DFT-PBE gives InGe [Pm-3m] (remark: without LO-TO splitting) a highest zone-center phonon frequency of 92 cm⁻¹.
HSE06@PBE gives Rb2MgZnH6 [Fm-3m] a computed band gap of 1.3 eV.
When unstrained CuMnO2 (triclinic low-temperature crednerite (C-1 setting), P-1) is measured, the ordered moment is 3.03 μB (for Mn, 4 K, neutron powder diffraction). DFT-PBEsol gives CuMnO₂ [P1̄, no. 2] (+2.4% biaxial strain in the (100) plane, other dimensions held) a hole mass (harmonic mean over directions) of 2.222 m_e, a largest spin moment on one atom of 3.515 μB, an energy relative to the unstrained cell of 12.24 meV/atom and a mean in-plane stress, positive in tension of 7.285 GPa.
DFT-PBEsol gives Ga₂AlBAs₄ [P3m1, no. 156] (-1.5% uniaxial strain along [1-100]) a lowest optical phonon at the zone centre (negative if imaginary) of 48.77 cm⁻¹.
r2SCAN+D3(BJ) predicts that Sb4SeTe5 [P1] has a computed smallest direct gap of 0.263 eV.
DFT-PBE predicts that Fe₂CoNi [P4/mmm, no. 123] (-1.5% uniaxial strain along [100]) has a density of states at the Fermi level of 1.126 states/eV per atom, a mean Fermi velocity of 3.008 10⁵ m/s, a spin polarisation near the Fermi level of -35.08 % and a largest spin moment on one atom of 2.517 μB.
PET-OMat-S (machine-learned potential) predicts that AgScSSe [Cc, no. 9] (remark: without LO-TO splitting) has a highest zone-center phonon frequency of 335 cm⁻¹.
DFT-PBEsol gives MnZnTe₂ [R3m, no. 160] (remark: not the ground state) a net magnetic moment of 1.2 μB per atom.
GFN1-xTB (tight binding) predicts that B₇N₂P₃As₂ [Imm2, no. 44] has an elastic Debye temperature of 889.5 K.
DFT-r2SCAN gives Ge₂InSbTe₅ [Cm, no. 8] (on the lattice of Ge2BiSbTe5) a mean distance to the nearest neighbour of 2.802 Å and a mean distance from the In site to its 6 nearest neighbours of 3.058 Å.
DFT-PBEsol gives CoPtPd₂Si₄ [Pm, no. 6] a density of states within about 0.2 eV of the Fermi level of 0.242 states/eV per atom.
DFT (LDA) gives Mg₃GeO₄ [Cm, no. 8] (at 9 GPa) a volume of 10 Å³ per atom.
EAM (force field) gives L12-ordered NiPd₃ a shear modulus (Hill average) of 53.18 GPa, a Young's modulus (Hill average) of 145.4 GPa, an elastic constant C11 of 223.1 GPa, an elastic constant C12 of 163.0 GPa, an elastic constant C44 of 77.83 GPa and a Poisson's ratio (Hill average) of 0.368.
DFT-r2SCAN gives ordered Ta₀.₂₅Nb₀.₇₅W [Cmmm, no. 65] (+4.5% shear strain between [001] and [010]) a mean distance to the nearest neighbour of 2.751 Å, a shortest distance from Ta to its first shell of neighbours of 2.795 Å and a longest distance from Ta to its first shell of neighbours of 3.426 Å.
GLLB-SC gives Cd₂Sn₂S₃Se [Cm, no. 8] (remark: doubtful) a mean electron effective mass of 0.23 electron masses.
rev-vdW-DF2 predicts that NaLiNb₂O₆ [R3, no. 146] (+2.4% biaxial strain in the (0001) plane) has a computed smallest direct gap of 3.112 eV.
DFT-PBEsol predicts that TiVFe₂ [P4/mmm, no. 123] has a volume of 12 Å³ per atom.
PBE+D3(BJ) gives Mo₂VReS₈ [P6̄m2, no. 187] (+2% biaxial strain in the (0001) plane) a net magnetic moment of 0.1 μB per atom.
PBEsol+U predicts that CaMnF₄ [I4/mcm, no. 140] (-1.2% biaxial strain in the (001) plane) has a largest spin moment on one atom of 4.731 μB.
DFT-PBEsol predicts that AuCuNiSn [Pmm2, no. 25] has a volume of 15 Å³ per atom.
DFT-PBEsol predicts that CsTlBr₃ [Pm3̄m, no. 221] has a density of states within about 0.2 eV of the Fermi level of 0.226 states/eV per atom.
DFT (LDA) predicts that ordered Al₀.₇₅In₀.₂₅ [Pm3̄m, no. 221] (+1.5% biaxial strain in the (111) plane) (remark: without LO-TO splitting) has a highest zone-center phonon frequency of 249 cm⁻¹.
DFT-PBE predicts that BaPb₂Bi₂ [P3̄m1, no. 164] has a shear modulus (Hill average) of 4.31 GPa, a Young's modulus (Hill average) of 12.18 GPa, an elastic constant C11 of 37.92 GPa, an elastic constant C12 of 33.89 GPa, an elastic constant C13 of 22.23 GPa and an elastic constant C33 of 19.10 GPa.
DFT-PBE gives BaCaZr2O6 [P4/mmm] (on the lattice of SrCaZr2O6) a mean electron effective mass of 0.49 electron masses.
DFT-PBE predicts that LiAu₇O₄ [C2/m, no. 12] has a volume of 17 Å³ per atom.
DFT-r2SCAN gives HfSnSSe₃ [P3m1, no. 156] (remark: doubtful: it includes the strain energy of another functional's geometry) a formation energy of -1.0 eV per atom.
DFT-HSE06 predicts that TiGe [F4̄3m, no. 216] (remark: doubtful: the step to a band edge, which was taken from another method's bands, may not hold here) has a computed band gap of 0.6 eV.
PBEsol+U gives a sheet of V2O5 an electron affinity of 6.7 eV.
DFT-PBEsol gives TaWGe₂Si₂ [C2/m, no. 12] (+3% biaxial strain in the (010) plane, other dimensions held) an energy relative to the unstrained cell of 33.66 meV/atom and a mean in-plane stress, positive in tension of 11.77 GPa.
PET-MAD-S 1.6+D3(BJ) (machine-learned potential) predicts that Mg₃S₂Se [R3, no. 146] has a volume of 23 Å³ per atom.
HSE06@PBE gives Na₃SbSe₃ [P2₁3, no. 198] a computed smallest direct gap of 2.769 eV.
PBE+D3(BJ) predicts that ordered AlSe₀.₅S₀.₅ [R3m, no. 160] has an elastic constant C13 of 10.15 GPa, an elastic constant C33 of 36.13 GPa, an elastic constant C44 of 8.94 GPa and a Poisson's ratio (Hill average) of 0.249.